{"compound": "rutile titania", "space_group": "P4₂/mnm", "method": "HSE06", "calculated Eg (direct) [eV]": 3.312, "observed": "smallest direct gap = 3.2 eV (rutile)"}
{"compound": "PbBr2", "space_group": "Cmce", "system": "+0.5% biaxial strain in the (001) plane", "method": "rev-vdW-DF2", "volume [Å^3/atom]": 36.6, "observed": "unstrained PbBr2 (Pnma): volume = 30.34 Å³/atom (diffraction)"}
{"compound": "ordered NbAs₀.₅P₀.₅", "space_group": "Cm", "system": "+0.8% uniaxial strain along [100]", "method": "PBE", "volume [Å^3/atom]": 16.9}
{"compound": "Ni₂Sn", "space_group": "P6₃/mmc", "system": "at 10 GPa", "method": "vdW-DF-cx", "volume [Å^3/atom]": 13.0}
{"compound": "Mn2As", "space_group": "P4/nmm", "system": "-1.2% uniaxial strain along [110]", "method": "PBEsol", "average Poisson strain [%]": 0.246}
{"compound": "InGaPSb", "space_group": "P3m1", "system": "on the lattice of InGaAsSb", "method": "r²SCAN", "density of states within about 0.2 eV of the Fermi energy [states/eV per atom]": 0.124}
{"compound": "GeAsSe", "system": "2D slab, +2% uniaxial strain in its plane, at right angles to a shortest lattice vector", "method": "PBEsol", "conduction band minimum below the vacuum level [eV]": 3.99}
{"compound": "WSnS₄", "space_group": "P6̄m2", "method": "LDA", "volume [Å^3/atom]": 18.8}